DFT results

## tetragonal VNi6In [P4/mmm, tetragonal]
DFT (LDA) results
volume: 11 Å³ per atom

## Sn6SiO8 [F-43m], at 7.5 GPa
DFT (r2SCAN) results
volume: 16 Å³ per atom
expt.: Sn6SiO8 (P63mc) at ambient pressure: volume = 18.77 Å³/atom (diffraction)